| formula | symmetry | case | method | remark | result | observed |
|---|---|---|---|---|---|---|
| RuHfPb<sub>2</sub>O<sub>6</sub> | I4/m | - | DFT-PBE | - | magnetic moment 0.20 μ_B/atom | - |
| MoSi2-type Au2Al | I4/mmm | at 8 GPa | EAM (force field) | - | lowest optical phonon frequency at Γ (imaginary shown as negative) 105.9 cm-1 | - |
| CuAg<sub>2</sub>Co | R3m | -1% uniaxial strain parallel to [0001] | EAM (force field) | - | cell volume per atom 14.5 A^3/atom | - |
| ZnCa<sub>2</sub>Ge<sub>3</sub>H<sub>2</sub> | Pm | +0.8% biaxial strain parallel to (100) | DFT-PBE | - | theoretical band gap 0.00 eV | - |
| PdPt3 | Pm-3m | +3.6% shear strain between [110] and [001] | MACE-MPA-0 (machine-learned potential) | - | strain energy E<sub>s</sub> 5.032 meV/atom; shear stress σ<sub>s</sub> 2.892 GPa | - |
| WTa | Cmmm | -1.2% biaxial strain parallel to (100) | DFT (r2SCAN) | - | average DOS within approximately ±0.2 eV of the Fermi level 0.672 states/eV per atom; mean Fermi speed 6.852 10⁵ m/s | - |
| Ta2S3Se | P3m1 | - | optB88-vdW | - | theoretical band gap 0.00 eV | - |
| TiSi<sub>2</sub>O<sub>6</sub> | C222 | - | DFT-PBE | - | lattice parameter a 5.200 angstrom; b-axis lattice constant 9.513 angstrom; unit cell dimension c 5.874 angstrom; crystallographic density D<sub>x</sub> 2.286 g cm⁻³; mean nearest-neighbor separation 1.658 angstrom; minimum distance from Si to its nearest neighbors 1.634 angstrom | - |
| HfTiSi2O8 | I-4 | - | DFT-PBEsol | - | cell volume per atom 9.2 A^3/atom | - |
| CdGeAs<sub>4</sub>P<sub>2</sub> | P-6m2 | P = 3 GPa | DFT (r2SCAN) | doubtful | average DOS within approximately ±0.2 eV of the Fermi level 0.303 states/eV per atom | - |
| Ta<sub>2</sub>ScLaO<sub>8</sub> | I-4 | - | DFT-PBE | - | ΔH<sub>f</sub> -3.14 eV/atom | - |
| TaNb2AsO10 | Pm | -1% uniaxial strain along [010] | SCAN | - | hole conductivity effective mass (directional harmonic mean) 1.737 m_e | - |
| MgCdS<sub>2</sub> | P3m1 | - | DFT-PBE | - | ΔH<sub>f</sub> -1.02 eV/atom | - |
| GaNi<sub>3</sub>Mg<sub>2</sub> | R-3m | +3% uniaxial strain parallel to [1-100] | SevenNet-l3i5 (machine-learned potential) | - | cell volume per atom 14.1 A^3/atom | - |
| GeS | - | sheet, +1.2% biaxial strain in its plane | DFT (LDA) | - | CBM depth below vacuum 3.83 eV | - |
| SnSSe | R3m | in the MoSSe lattice | optB88-vdW | - | average DOS within approximately ±0.2 eV of the Fermi level 0.674 states/eV per atom; mean Fermi speed 6.191 10⁵ m/s | - |
| CuSeS | Pca2<sub>1</sub> | +2% biaxial strain parallel to (001) | DFT-PBE | - | average DOS within approximately ±0.4 eV of the Fermi level 0.576 states/eV per atom; strain energy E<sub>s</sub> 4.067 meV/atom; average in-plane stress (tensile positive) 1.593 GPa | - |
| zinc-blende InP | F-43m | - | PBE+D3(BJ) | - | VRH Poisson's ratio 0.294; Vickers hardness H<sub>V</sub> from an empirical formula 4.800 GPa; longitudinal sound velocity v<sub>l</sub> (polycrystalline) 4.782 km/s; isotropic aggregate V<sub>S</sub> 2.584 km/s; Θ<sub>D</sub> (elastic) 292.0 K | Poisson's ratio = 0.369 (zincblende, single crystal, 300 K, stress and transverse strain within {111} plane, from measured elastic constants, ultrasonic wave velocities), Knoop hardness = 535 kgf/mm², or 5.25 GPa (zincblende, 300 K), longitudinal speed of sound = 5.13 km/s (zincblende, 300 K), transverse speed of sound = 3.1 km/s, Debye temperature = 420 K (zincblende, 273 K, calorimetric) |
| InAgNi | P6<sub>3</sub>/mmc | - | DFT-PBE | - | ΔH<sub>f</sub> 0.14 eV/atom | - |
| In2GaAlO6 | R3 | at 8 GPa | DFT-PBEsol | - | hole conductivity effective mass (directional harmonic mean) 1.937 m_e | - |
| CuLiS | P6<sub>3</sub>/mmc | - | LDA (VWN) | - | electron effective mass 0.15 m_e | - |
| Cs5SrCaP3 | I-4m2 | - | SCAN | doubtful: it includes the strain energy of another functional's geometry | ΔH<sub>f</sub> -0.60 eV/atom | - |
| antifluorite K2PtCl6 | Fm-3m | - | DFT-PBEsol | - | cell volume per atom 25.1 A^3/atom | volume = 25.08 Å³/atom (22 K, diffraction) |
| ZrGe3O8 | P2/c | P2/c order with 50% unlike pairs | rigid-ion Morse (force field) | - | energy relative to the ordered C222 structure 19.89 meV/atom | - |
| WTe<sub>2</sub> | - | isolated sheet, uniaxially strained in-plane by +2%, normal to a shortest lattice vector | DFT-PBEsol | - | E<sub>vac</sub> − E<sub>F</sub> 4.38 eV | - |
| hexagonal MoTe<sub>2</sub> | - | - | vdW-DF-cx | - | electron effective mass 0.48 m_e | - |
| Ga<sub>6</sub>TaNb | C2/m | - | PET-MAD-S 1.6 (machine-learned potential) | - | cell volume per atom 15.6 A^3/atom | - |
| Cd<sub>2</sub>SSe | R-3m | - | PET-OMAD-S (machine-learned potential) | - | cell volume per atom 21.0 A^3/atom | - |
| Ta<sub>2</sub>ZnO<sub>6</sub> | C2/m | P = 20 GPa | CHGNet 0.3.0+D3(BJ) (machine-learned potential) | - | cell volume per atom 10.5 A^3/atom | Ta2ZnO6 (Pbcn) at ambient pressure: volume = 11.32 Å³/atom (diffraction) |
| ZnMgO<sub>2</sub> | R-3m | - | DFT (r2SCAN) | - | theoretical band gap 3.36 eV | ZnMgO2 (alloy, P63mc): band gap = 4.5 eV (film) |
| Zn<sub>2</sub>SeTe | Pm | ordered Pm structure with 44% unlike-atom pairs | Stillinger-Weber (force field) | - | energy per atom referenced to the Pm-ordered phase with 56% unlike pairs 5.895 meV/atom | - |
| ZrPI | - | isolated sheet, biaxial strain ε<sub>∥</sub> = +2% | DFT (r2SCAN) | - | electron effective mass 0.67 m_e | - |